Simulation summary

With DFT-PBEsol, we obtain for intermetallic PdAuCd2 [Fm-3m] a volume of 17.3 Å³/atom.

With DFT-r2SCAN, we obtain for BaPdAl [P213] a magnetic moment per atom of 0.00 μ_B/atom.

Calculations on Cd3Te3O8Cl2 [P2_12_12] with r2SCAN+D4 yield a density of 5.89 g/cm3 and an E_compound − E_competing phases of 41 meV atom⁻¹.

Calculations on BaHgSnS4 [Ama2] with r2SCAN+rVV10 yield a volume of 27.9 Å³/atom. Experiment gives BaHgSnS4 (Pnn2) a volume of 27.66 Å³/atom (diffraction).

With r2SCAN+rVV10, we obtain for the francium sodium indium iodide Fr2NaInI6 [Fm-3m] a volume of 43.1 Å³/atom.

Calculations on intermetallic Tm2Cd6Zn [P-1] with DFT-r2SCAN (remark: 4f levels left out) yield a calculated bandgap energy of 0.00 eV.

Calculations on the scandium hafnium ruthenium silicide ScHf2Ru3Si3 [Ima2] (spin-restricted) with r2SCAN+rVV10 yield a volume of 15.4 Å³/atom.

With DFT-r2SCAN, we obtain for Ge2N3H [Cmc2_1] a formation energy of -0.21 eV/atom.